First-principles data

SOGGA11-X run on ZnMg3S2Te2 (Pmm2, orthorhombic) finished: calculated direct band gap = 4.522 eV
rVV10 run on AlYSe3 (R3m, rhombohedral) finished: E_f = -1.22 eV atom⁻¹
r²SCAN-L run on scheelite-type lutetium orthovanadate (I4_1/a, tetragonal), (110) plane strained biaxially by +2.4% finished: volume = 11.7 A^3/atom [expt.: unstrained LuVO4 (I41/amd): volume 12.80 Å³/atom (298 K, diffraction)]
GGA-PBEsol run on cadmium orthosilicate (Pbam, orthorhombic) finished: E_f = -1.74 eV atom⁻¹
vdW-DF-cx run on Co3PtN (Pm-3m) finished: electronic DOS in a window of about ±0.2 eV centered on the Fermi energy = 1.096 states/eV per atom, spin polarization near EF = -64.72 %, max. atomic spin moment ms = 1.499 Bohr magnetons
GGA-PBEsol run on Ni2RhTa (P4/mmm, tetragonal) finished: Debye temperature (elastic) = 442.0 K
r²SCAN-L run on Ga3AlRb4Si2Ge2 (Imm2, orthorhombic), +2.4% uniaxial deformation along [001] finished: calculated direct band gap = 0.185 eV
GGA-PBEsol run on Al3Cu2ZnZrSc2 (Amm2, orthorhombic) finished: volume = 16.6 A^3/atom
PET-OMat-S (machine-learned potential) run on Pd2PtMg (P4/mmm, tetragonal) finished: bulk modulus = 143 GPa
r²SCAN run on AlCuNiNb (F-43m, cubic) finished: volume = 13.5 A^3/atom
MACE-MPA-0 (machine-learned potential) run on In2CuIrMg4 (P-6m2, hexagonal) finished: bulk modulus = 66 GPa
SCAN+rVV10 run on Ba2Lu2O5 (P4/mmm) finished: volume = 16.9 A^3/atom